Simulation summary

## Cs2ZnPdF6 [#139]
r2SCAN+rVV10 results
density: 5.46 g/cm³
cohesive energy: 3.79 eV/atom

## lithium metaborate (LiBO2) [#4]
r2SCANh results
theoretical band gap: 6.93 eV
expt.: LiBO2 (P21/c): optical gap 7.56 eV (vacuum-UV transmission cutoff)

## Li2HfS3 [#11]
HSE results
theoretical least direct gap: 2.21 eV

## LiFeO2 [Cccm]
r²SCAN results
formation energy: -1.89 eV/atom
expt.: LiFeO2 (cubic, Fm-3m): formation enthalpy -769 kJ/mol (298 K)

## Li3Ni2MoO6 [#12]
r2SCAN+U results
largest atomic moment: 1.66 μB
magnetisation: 0.00 T
lead of parallel spins over the best other order: -2 meV per magnetic atom

## Ra3Fe2O7 [#68]
r2SCAN+U results
volume: 15.1 Å³/atom

## vanadyl dibromide (VOBr2) [#44]
r2SCAN+U results
density: 4.19 g/cm³
energy above competing phases: -30 meV/atom

## Cs2LuAlO4 [#4]
r²SCAN results
net magnetic moment: 0.00 μB/atom

## Zr2TiSe6 [#164]
r2SCAN+D4 results
net magnetic moment: 0.00 μB/atom

## K2MgZnSb2 [#115]
rev-vdW-DF2 results
volume: 29.9 Å³/atom

## Cs2Cd3Nb2S9 [#1], gap: G0W0, wavelength: 589, thickness: 500
r2SCAN with independent particles and G0W0's gap, where absorption reaches 1 per μm results
photon energy at which absorption reaches 1 per μm: 3.62 eV

## NaFeO3 [Fd-3m]
GGA-PBE results
volume: 11.5 Å³/atom

## NbVC2 [R-3m], no spin
r²SCAN results
formation energy: -0.54 eV/atom

## Ta5Ni4Os3 [#123]
r²SCAN results
volume: 14.4 Å³/atom

## Rb2Ba2Te3 [#199]
r2SCAN+rVV10 results
energy above competing phases: 38 meV/atom

## CsMoCl6 [#166]
GGA-PBEsol results
volume: 28.8 Å³/atom